Simulation summary

GGA-PBE predicts that elpasolite CLLC has a ΔHf of -2.18 eV/atom. GGA-PBE predicts that YNbO4 (space group P-4m2) has a ΔHf of -2.95 eV/atom. r²SCAN predicts that NiAs-type chromium antimonide has a ΔHf of -0.11 eV/atom. In the lab, it shows a formation enthalpy of -5.999 kJ/mol (powder, 298 K, high-temperature direct synthesis calorimetry). GGA-PBE predicts that monoclinic Ag2Cu3NiSn2 (space group Pm) (remark: doubtful: it includes the strain energy of another functional's geometry) has a ΔHf of 0.05 eV/atom. GGA-PBEsol gives SnSi5Ge6 (space group P-4m2) a ΔHf of 0.05 eV/atom. PBE+D3(BJ) predicts that trigonal ordered MoS0.25Se0.75Te (space group P3m1) has a ΔHf of -0.49 eV/atom. SevenNet-l3i5 (machine-learned potential) gives monoclinic Ca4PTaS8 (space group C2/m) a ΔHf of -1.26 eV/atom. rev-vdW-DF2 gives rhombohedral Bi8Te9 (space group R-3m) a ΔHf of -0.20 eV/atom. As measured, it has a formation enthalpy of -286.9 kJ/mol, or -0.1749 eV/atom (powder, 298 K, EMF of concentration cells). PET-MAD-S 1.6 (machine-learned potential) predicts that tetragonal Li4SrSe2Cl2 (space group P4/mmm) has a ΔHf of -1.77 eV/atom. RPBE predicts that Zr3GeSi2N8 (space group Pm) (remark: doubtful: it includes the strain energy of another functional's geometry) has a ΔHf of -0.91 eV/atom. DFT-LDA gives ScB7P8 (space group P-6m2) (remark: doubtful: it includes the strain energy of another functional's geometry) a ΔHf of 0.29 eV/atom. GGA-PBE predicts that MgGeO3 (space group R32) (remark: doubtful: it includes the strain energy of another functional's geometry) has a ΔHf of -2.04 eV/atom. In the lab, MgGeO3 (phase not stated) shows a formation enthalpy of -1208.3 kJ/mol (298 K). MACE-MPA-0 (machine-learned potential) predicts that hexagonal AgInSb2 (space group P-6m2) has a ΔHf of 0.06 eV/atom. GGA-PBE gives ThMn12-type SmTiFe11 (space group Imm2) a ΔHf of -0.05 eV/atom. GGA-PBE gives BaAlGeH (space group P3m1) a ΔHf of -0.53 eV/atom. GGA-PBEsol gives Hf2TiNbO8 (space group P2) a ΔHf of -3.23 eV/atom. GGA-PBE predicts that tetragonal ordered Ba0.5Sr0.5HfO3 (space group P4/mmm) (remark: doubtful: it includes the strain energy of another functional's geometry) has a ΔHf of -3.41 eV/atom. SevenNet-l3i5 (machine-learned potential) predicts that antifluorite distrontium silicide has a ΔHf of -0.33 eV/atom. Measurements on Sr2Si (Pnma) find a formation enthalpy of -0.4115 eV/atom (powder, 298 K, Knudsen effusion mass spectrometry and weight loss). GGA-PBE predicts that rhombohedral ordered Cs0.5Rb0.5Cl0.5I0.5 (space group R3m) has a ΔHf of -1.80 eV/atom. rVV10 gives monoclinic SnCd3Se2Te2 (space group Pm) a ΔHf of -0.37 eV/atom. GGA-PBE gives trigonal Zr2VCN2 (space group P3m1) a ΔHf of -1.25 eV/atom. LAK gives Ti4CN (space group P2/c) (remark: doubtful: it includes the strain energy of another functional's geometry) a ΔHf of -1.01 eV/atom. GGA-PBE predicts that antiperovskite Ti3InC (space group Pm-3m) has a ΔHf of -0.60 eV/atom. PBE+U predicts that GdAu3Al7 (space group R-3c) has a ΔHf of -0.52 eV/atom.